Simulation summary

In experiments on CaAl2O4 (P21/c), the volume is 12.73 Å³/atom (diffraction). CaAl$_{2}$O$_{4}$ (space group P4$_{1}$22) was studied in DFT (r2SCAN), where its cell volume per atom equals 10.5 Å3/atom.
The (31-1) surface of Ti2Nb2C3 (space group C2/m) was studied in the study of adsorption in HSE06 (starting from r2SCAN's structures), where its adsorption energy E$_{ads}$ of H at the HSE06 level equals -0.994 eV.
Within r2SCAN+rVV10, a (0001)-oriented C14 Laves phase YTc$_{2}$ surface is found to have a work function of 2.80 eV.
Within DFT (r2SCAN), Ti$_{3}$O$_{4}$F (space group C2/m) is found to have a largest local moment of 0.89 μB, a μ_0M_s of 0.00 T and an energy of the lowest non-ferromagnetic order relative to the ferromagnetic state of -43 meV per magnetic atom.
The point defect $\mathrm{He_{i}}$ in Hf$_{2}$Zr$_{2}$O (space group P4/mmm) was studied in DFT (r2SCAN), where its change in total magnetization of the cell upon insertion of one He atom equals 0.00 μB.
Within r2SCAN+U, a (100)-oriented Mn$_{5}$O$_{8}$ surface (space group C2/m) is found to have a H$_{2}$O adsorption energy at a metal or metalloid cation site of -0.96 eV, a NH$_{3}$ adsorption energy at a metal or metalloid cation site of -1.10 eV and an E$_{ads}$(H$_{2}$O) − E$_{ads}$(NH$_{3}$) on a metal or metalloid ion of 0.13 eV.
Within DFT (r2SCAN), η-Nb$_{3}$Fe$_{3}$N is found to have a compression modulus of 217 GPa.
The (110) surface of UVC2 (space group Pnma) was studied in DFT (r2SCAN), where its surface energy equals 2.48 J m-2.